Crystal & Space group & Case & Functional & Remark & V/N [Å3/atom] & experiment \\
\hline
Ga$_{2}$Al$_{4}$N$_{3}$As$_{3}$ & Cm, #8 & - & PET-OMAD-S (machine-learned potential) & doubtful: this method may have relaxed the cell to another structure than the given one & 16.5 & - \\
LaTaO$_{4}$ & Pbca, #61 & -2.4% isotropic strain within the (001) plane & PET-OMAD-S (machine-learned potential) & - & 13.9 & unstrained LaTaO4 (Pbca): volume 13.66 Å³/atom (diffraction) \\